PET-MAD-S 1.6 (machine-learned potential) run on tetragonal InAlAsSb [No. 123] finished: average volume per atom = 23 Å³/atom
BEEF-vdW run on ZrWCrC [P-6m2] finished: average volume per atom = 14 Å³/atom
LDA run on tetragonal CdCN2 [No. 122] finished: average volume per atom = 16 Å³/atom [experiment: CdCN2 (R-3m): volume = 13.10 Å³/atom (diffraction)]
r²SCAN run on CdGa4Sb4Se [Cm] finished: average volume per atom = 29 Å³/atom
OFR2 run on alpha-Fe, (110)-plane biaxial strain: +3% finished: average volume per atom = 11 Å³/atom [experiment: unstrained Fe (Im-3m): volume = 11.64 Å³/atom (10 K, diffraction)]
GGA-PBEsol run on RuPd5 [C2/m] finished: average volume per atom = 14 Å³/atom
r²SCAN run on NaSb [P21/c] finished: average volume per atom = 30 Å³/atom [experiment: volume = 29.80 Å³/atom (diffraction)]
GGA-PBEsol run on B2Al3AsSb4 [Cm] finished: average volume per atom = 23 Å³/atom
GGA-PBEsol run on Fe2Pt7 [P-31m] finished: average volume per atom = 14 Å³/atom
r2SCAN+D4 run on triclinic C18H4F4N4S4 [No. 2] finished: average volume per atom = 12 Å³/atom [experiment: volume = 12.15 Å³/atom (93 K, diffraction)]
r²SCAN run on chalcopyrite AgGaS2, +1% strain applied along the [100] axis finished: average volume per atom = 22 Å³/atom [experiment: unstrained AgGaS2 (I-42d): volume = 21.15 Å³/atom (diffraction)]
r²SCAN run on rhombohedral HfNb3Mo3Al [No. 146] finished: average volume per atom = 17 Å³/atom
r²SCAN run on Ni2SnSb [P-6m2], +0.75% biaxial strain in the (11-20) plane finished: average volume per atom = 17 Å³/atom
rev-vdW-DF2 run on tetragonal Se [No. 136], pressure: 4 GPa finished: average volume per atom = 22 Å³/atom [experiment: Se (P21/c) at ambient pressure: volume = 30.13 Å³/atom (diffraction)]
PET-OMat-S (machine-learned potential) run on orthorhombic Ta3VRh2 [No. 42] finished: average volume per atom = 17 Å³/atom
GGA-PBEsol run on tetragonal K2NiH4 [No. 139] finished: average volume per atom = 13 Å³/atom